{"formula": "HfZrBr4Cl4", "sg": "P2", "case": "+3% uniaxial strain along [100], other dimensions held", "xc": "DFT-PBE", "theoretical direct gap Eg,dir [eV]": 2.957}
{"formula": "MgSc2C2", "sg": "P-6m2", "xc": "DFT-HSE06", "theoretical direct gap Eg,dir [eV]": 0.706}
{"formula": "ordered Sn0.5Si0.5O2", "sg": "Pmn21", "xc": "HSE06@PBE", "theoretical direct gap Eg,dir [eV]": 3.889}
{"formula": "In3Ga3S2Se4", "sg": "Cm", "xc": "PBE+D3(BJ)", "theoretical direct gap Eg,dir [eV]": 0.543}
{"formula": "C2Si", "sg": "P3m1", "case": "-1.2% biaxial strain in the (0001) plane", "xc": "GW (G₀W₀@PBE)", "theoretical direct gap Eg,dir [eV]": 4.073}
{"formula": "WSe2", "case": "sheet, +4% biaxial strain in its plane", "xc": "DFT-PBEsol", "theoretical direct gap Eg,dir [eV]": 1.226}
{"formula": "Bi2Se2Te", "case": "sheet, -0.75% biaxial strain in its plane", "xc": "PBE+D3(BJ)", "theoretical direct gap Eg,dir [eV]": 1.306}
{"formula": "ordered W0.75Mo0.25O3", "sg": "Pmm2", "case": "-1.6% biaxial strain in the (001) plane", "xc": "DFT-HSE06", "theoretical direct gap Eg,dir [eV]": 1.491}
{"formula": "hafnium germanate", "sg": "P-4m2", "xc": "DFT (LDA)", "theoretical direct gap Eg,dir [eV]": 0.835}
{"formula": "Ta3VO10", "sg": "Pm", "case": "-2% uniaxial strain along [100]", "xc": "GLLB-SC", "theoretical direct gap Eg,dir [eV]": 3.000}
{"formula": "ordered Ga1.5Al0.5O3", "sg": "Cm", "case": "+1.6% uniaxial strain along [010]", "xc": "DFT-PBE", "theoretical direct gap Eg,dir [eV]": 2.405, "experimental value": "Ga1.5Al0.5O3 (alloy, monoclinic beta, C2/m): band gap 5.15 eV (film, XPS energy loss onset)"}
{"formula": "Mg3N2O8", "sg": "P21/c", "case": "+1% uniaxial strain along [001]", "xc": "PBE0@PBE", "theoretical direct gap Eg,dir [eV]": 7.918}
{"formula": "K3Li3PAs", "sg": "R3m", "case": "+1.6% biaxial strain in the (0001) plane", "xc": "DFT-r2SCAN", "theoretical direct gap Eg,dir [eV]": 1.688}
{"formula": "ordered Sn0.125Si0.375Ge0.5", "sg": "Pmm2", "case": "-1.5% biaxial strain in the (001) plane", "xc": "DFT-PBEsol", "remark": "doubtful: the gap is so narrow that the bands may be crossed or inverted", "theoretical direct gap Eg,dir [eV]": 0.249}
{"formula": "Zr2N2O", "sg": "Cc", "case": "on the lattice of Ti2N2O", "xc": "DFT-PBEsol", "theoretical direct gap Eg,dir [eV]": 2.102}
{"formula": "InHgAsS3", "sg": "Cc", "case": "+1.5% biaxial strain in the (001) plane", "xc": "HSE06@PBE", "theoretical direct gap Eg,dir [eV]": 1.624}